Calculated properties

[DFT (r2SCAN)] benitoite-type BaSnSi3O9: formation enthalpy = -2.89 eV/atom
[VASP (PBEsol)] InP with 1×10¹⁵ cm⁻³ Cd at +0.35% strain: binding energy = 39.3 meV, rms radius r_rms = 2.70 nm, freeze-out temperature = 73.5 K
[r2SCAN+U] K4FeCrO8 (space group P21/m) (remark: the magnetic order is undecided): magnetization M = 0.00 μB per atom
[DFT (r2SCAN)] KBaFe2O6 (space group R-3m): magnetization M = 0.00 μB per atom
[r2SCAN+rVV10] LiPtInPb (space group F-43m): magnetization M = 0.00 μB per atom
[hybrid DFT (HSE06)] Li3Mg2Ga3O8 (space group R-3m): computed min. direct gap = 6.01 eV
[DFT (r2SCAN)] Ca2ZrNbSb2 (space group P-4m2): average volume per atom = 25.7 Å^3/atom
[PET-MAD corrected by r2SCAN+rVV10, by classical dynamics] Sr2SnF6 (space group C2/m): log₁₀ D*_F (800 K, perfect crystal, MD with DFT-corrected potential, value or upper limit) = -5.35 cm²/s, base-10 logarithm of the partial ionic conductivity of fluorine at 800 K with no defects introduced (value or upper bound) = -0.07 log₁₀ of S/cm
[DFT (r2SCAN)] ordered Cs0.5Rb0.5BaF3 (space group Cmcm): computed min. direct gap = 5.64 eV
[DFT (r2SCAN)] CsBi2F7 (space group C2/c): theoretical density = 6.50 g/cm³, E_hull (compound itself excluded from the hull) = 5 meV per atom, cohesive energy = 3.85 eV/atom
[DFT (r2SCAN)] Na4SiS4 (space group P-421c): formation enthalpy = -1.26 eV/atom
[r2SCAN+rVV10] TlPd2Se3 (space group R-3m): average volume per atom = 23.3 Å^3/atom
[r2SCAN+rVV10] LiMgInF6 (space group P321): theoretical density = 4.22 g/cm³, E_hull (compound itself excluded from the hull) = 31 meV per atom, cohesive energy = 4.52 eV/atom
[DFT (r2SCAN)] schafarzikite-type ZnSb2O4: magnetization M = 0.00 μB per atom
[r2SCAN+rVV10] ThNBr(001) surface (space group P4/nmm): ionization potential (semilocal DFT) = 6.23 eV, semilocal EA = 3.34 eV
[DFT (r2SCAN)] Li2RaBaH6 (space group P4/mmm): E_hull (compound itself excluded from the hull) = 1 meV per atom
[VASP (PBEsol with hybrid band edges)] SnS, doped with 10^18.6 cm⁻³ Na, grown at 400 °C with anion share 1 (remark: an upper limit): log10 of the compensating charge concentration in cm⁻³ = 12
[VASP (PBEsol with hybrid band edges)] SnS with 10% SnSe, doped with 10^18.5 cm⁻³ Na, grown at 300 °C with anion share 0.85: log₁₀(p/cm⁻³) = 18.51, log10 dopant solubility [cm^-3] = 19.60, thermodynamic supersaturation = -0.264 eV
[DD-RSH-CAM with spin-orbit coupling] CaI2 (space group P-3m1): computed bandgap = 5.49 eV; vs observed: band gap = 6.0 eV
[DFT (r2SCAN)] SrBeSi (space group P63/mmc): formation enthalpy = -0.33 eV/atom
[r2SCAN+rVV10] LaRhBi (space group Pnma): theoretical density = 10.25 g/cm³, E_hull (compound itself excluded from the hull) = 9 meV per atom, cohesive energy = 5.07 eV/atom, DOS at the Fermi level = 0.87 per eV per atom
[r2SCAN+rVV10] HfPdPb (space group P4mm), (001) surface: E_surf = 0.46 J m-2
[DFT (r2SCAN)] NaCl-type YSe: average volume per atom = 23.9 Å^3/atom; vs observed: volume = 23.19 Å³/atom (diffraction)
[DFT (r2SCAN)] La4NiC (space group Cmcm): formation enthalpy = -0.11 eV/atom